First-principles data

formula; space group; system; method; remark; result; experiment
ordered K₀.₅Na₀.₅TlI₂; P2/m, no. 10; uniaxial ε_[100] = +3%, ε⊥ = 0; HLE16; -; computed electronic band gap 4.45 eV; -
Al₂Ga₃BAs₆; P3m1, no. 156; under biaxial strain of +0.8% in the (0001) plane; DFT-PBEsol; without LO-TO splitting; top zone-centre optical mode 618 1/cm; -
Al₃NP₂; P4̄m2, no. 115; uniaxial [001] strain of -1.5%; DFT-r2SCAN; -; "lattice parameter along the a axis 3.644 Å; lattice constant c 14.80 Å; calculated density 2.652 g/cm³; average nearest-neighbor distance 2.161 Å; d_min(N–first shell) 2.011 Å; distance from nitrogen to the furthest atom in its first coordination sphere 2.015 Å"; -
CuLa₂LiO₂S₂; P4̄m2, no. 115; under biaxial strain of -0.8% in the (100) plane; DFT-r2SCAN; -; "lattice constant c 8.492 Å; calculated density 5.455 g/cm³; average nearest-neighbor distance 2.370 Å; d_min(O–first shell) 2.350 Å; distance from oxygen to the furthest atom in its first coordination sphere 2.366 Å; relative change in the (100) interplanar spacing 0.444 %"; -
Sr₂KO₆I; R3̄, no. 148; -; DFT (LDA); -; second-order elastic constant C44 11.74 GPa; -
InLiSSe; I2₁2₁2₁, no. 24; -; DFT-r2SCAN; -; B0 37 GPa; -
Sc3Se2Te2; C2/m; -; DFT-r2SCAN; without LO-TO splitting; top zone-centre optical mode 259 1/cm; -
cubic MoBaO₃; -; under biaxial strain of +1.2% in the (001) plane; TPSS; -; cell volume per atom 13.5 Å3/atom; -
F (fluorine); P6₃/m, no. 176; at 4 gigapascals; DFT (LDA); -; lowest q = 0 optical phonon frequency ν_opt (minus sign if imaginary) -137.3 1/cm; -
Ru₂GaV; P4/mmm, no. 123; -; r²SCAN+SOC; -; DOS within ~0.2 eV of EF 0.375 states/eV per atom; -
ordered Cd₀.₄Zn₀.₆S₀.₆Se₀.₄; Imm2, no. 44; under biaxial strain of +3% in the (010) plane; Stillinger-Weber (force field); -; "energy relative to the unstrained structure 16.41 meV per atom; half-trace of the in-plane stress tensor (compression negative) 3.732 GPa"; -
BiAlCu₂O₆; R3, no. 146; -; PBEsol+SOC; -; computed electronic band gap 0.00 eV; -
ScSe (scandium monoselenide); P6₃mc, no. 186; -; SevenNet-0 (machine-learned potential); doubtful: it relaxed to a cell whose proportions differ from the given one's by over 8%; energy relative to the P63/mmc phase 374.2 meV per atom; -
Na4GaI2Cl3; Cm; -; PET-MAD-S 1.6 (machine-learned potential); -; "G_VRH 10.91 GPa; VRH Young's modulus 27.72 GPa; Γ-point frequency of the computational cell's topmost phonon branch 195.3 1/cm; mixing energy relative to Na₄GaI₅ and Na₄GaCl₅ in the C2/m structure 26.01 meV per atom; Hill-averaged Poisson ratio 0.270; longitudinal wave speed cL in a polycrystal 3.312 km/s"; -
Sb₂STeSe; P2/m, no. 10; -; r²SCAN+D3(BJ); -; formation enthalpy -0.25 eV per atom; -
AlMo₂W; Ama2, no. 40; -; rev-vdW-DF2; -; DOS within ~0.2 eV of EF 0.447 states/eV per atom; -
ordered Cs₀.₅Rb₀.₅H₂N; Pm, no. 6; -; DFT-r2SCAN; -; "lattice parameter along the a axis 5.001 Å; length of lattice vector b 4.100 Å; lattice constant c 6.576 Å; calculated density 3.124 g/cm³; average nearest-neighbor distance 1.515 Å; angle between the a and c axes of the conventional cell 99.18 deg"; -
Li₅KF₆; C2/m, no. 12; -; HSEsol; -; electron effective mass m* 0.73 mₑ; -
stannite Cu2CdSnS4; I-42m; -; DFT-HSE06; -; computed electronic band gap 1.19 eV; band gap 1.38 eV (tetragonal)
KTaO₃ (potassium tantalate); Pm3̄m, no. 221; -; SCAN; -; cell volume per atom 12.6 Å3/atom; volume 12.69 Å³/atom (298 K, diffraction)
Ba2SrRuO6; I4/m; -; DFT-r2SCAN; "not the ground state; without LO-TO splitting"; top zone-centre optical mode 737 1/cm; -
AgSr₂NaCl₆; R3, no. 146; -; DD-r²SCANH; -; computed electronic band gap 7.06 eV; -
GaAl4N5; R3m; -; DFT-PBEsol; -; "second-order elastic constant C13 83.19 GPa; second-order elastic constant C33 428.0 GPa; second-order elastic constant C44 99.42 GPa; Hill-averaged Poisson ratio 0.256; Vickers hardness (empirical model) 17.45 GPa; longitudinal wave speed cL in a polycrystal 9.557 km/s"; -
Ga₂AuLa₃; P4/mmm, no. 123; under biaxial strain of -2.25% in the (001) plane; DFT-r2SCAN; -; lowest q = 0 optical phonon frequency ν_opt (minus sign if imaginary) 48.00 1/cm; -